Computed values

GGA-PBEsol run on Ba2WO5 (barium tungsten oxide) (space group No. 62), biaxial ε∥ = +1%, (001) plane finished: volume per atom = 15.2 Å³/atom
PET-OMAD-S (machine-learned potential) run on Sr6LiMgIn4 intermetallic (space group No. 12), -1.5% uniaxial deformation along [100] finished: volume per atom = 32.6 Å³/atom
r²SCAN run on VCo4Ga3 intermetallic (space group No. 139) finished: volume per atom = 11.7 Å³/atom
SCC-DFTB (tight binding) run on silver (Ag), biaxial ε∥ = -0.75%, (110) plane finished: volume per atom = 19.2 Å³/atom; vs experiment: unstrained Ag (Fm-3m): volume = 17.05 Å³/atom (293 K, diffraction)